First-principles data

MoCo3Si4 (R3, #146) (+3% biaxial strain in the (10-10) plane, other dimensions held) was studied in r2SCAN meta-GGA (remark: doubtful), where its energy relative to the unstrained cell equals 29.07 meV/atom. Within r2SCAN meta-GGA, Ba2UAg2S5 (C2/m) is found to have a largest spin moment on one atom of 1.940 μB. Within rigid-ion Morse (force field), pyrochlore Sc2Si2O7 is found to have a lowest optical phonon at the zone centre (negative if imaginary) of -82.62 cm⁻¹. RbKCu4Cl4I2 (Pm, #6) (+1.5% biaxial strain in the (100) plane) was studied in HSE06 hybrid DFT, where its volume equals 28.5 Å³ per atom. C18H8N4O2 (C2/m, #12) (at 4 GPa) was studied in HSE06+D3, where its lattice constant a equals 9.942 Å, its lattice constant b equals 15.57 Å, its lattice constant c equals 3.496 Å, its density equals 1.917 g/cm³, its mean distance to the nearest neighbour equals 1.196 Å and its shortest distance from O to its first shell of neighbours equals 1.228 Å. When C18H8N4O2 (C2/m) is measured, a = 10.591, b = 16.035, c = 3.802 Å (296 K, X-ray diffraction, on the paper's own axes). Within PBEsol+D3(BJ), CClN (I4mm, #107) (at 1.5 GPa) is found to have a hole mass (harmonic mean over directions) of 1.245 m_e, an elastic constant C11 of 17.65 GPa, an elastic constant C12 of 22.87 GPa, an elastic constant C13 of 6.47 GPa and an elastic constant C33 of 109.4 GPa. Within DFT (PBEsol), β-BaCu2S2 (+1.5% uniaxial strain along [110]) (remark: without LO-TO splitting) is found to have a top optical phonon of 297 cm⁻¹. Mn3GeN2 (P63/mmc, #194) was studied in MACE-MPA-0 (machine-learned potential), where its volume equals 10.5 Å³ per atom. Within DFT (PBEsol), Ir5CuAl4 (P4/mmm) (-0.5% biaxial strain in the (001) plane) is found to have a density of states within about 0.2 eV of the Fermi level of 0.289 states/eV per atom, an energy relative to the unstrained cell of 0.914 meV/atom and a mean in-plane stress, positive in tension of -2.040 GPa. Within DFT-LDA, Y6GeTe3Se2 (C2/m, #12) (remark: doubtful: it includes the strain energy of another functional's geometry) is found to have an energy of formation of -1.58 eV per atom. Within PBEsol+D3(BJ), CuAgAl2S2Te2 (P1) (P1 order with 58% unlike pairs) (remark: doubtful: it includes the strain energy of another functional's geometry) is found to have an energy relative to the P1 order with 67% unlike pairs of 20.45 meV/atom. Pb4Zn3Se7 (R3m, #160) was studied in DFT (PBEsol), where its energy of formation equals -0.44 eV per atom.